Simulation summary

As measured, MgCl2 (P-3m1) has a volume of 22.68 Å³/atom (diffraction). DFT-PBEsol gives magnesium chloride (space group Pnnm) a cell volume per atom of 21.3 A^3/atom. When ZnO (P63mc) is measured, the volume is 11.90 Å³/atom (293 K, diffraction). PET-OMat-S (machine-learned potential) predicts that rock-salt zinc oxide (space group Fm-3m) has a cell volume per atom of 10.2 A^3/atom. DFT-PBEsol predicts that Zn2AsI (space group R3m) (under biaxial strain of -1% in the (0001) plane) has a cell volume per atom of 26.4 A^3/atom. Measurements on PbSnO3 (Fd-3m) find a volume of 15.39 Å³/atom (diffraction). DFT-PBE gives lead metastannate (space group P4mm) a cell volume per atom of 14.3 A^3/atom.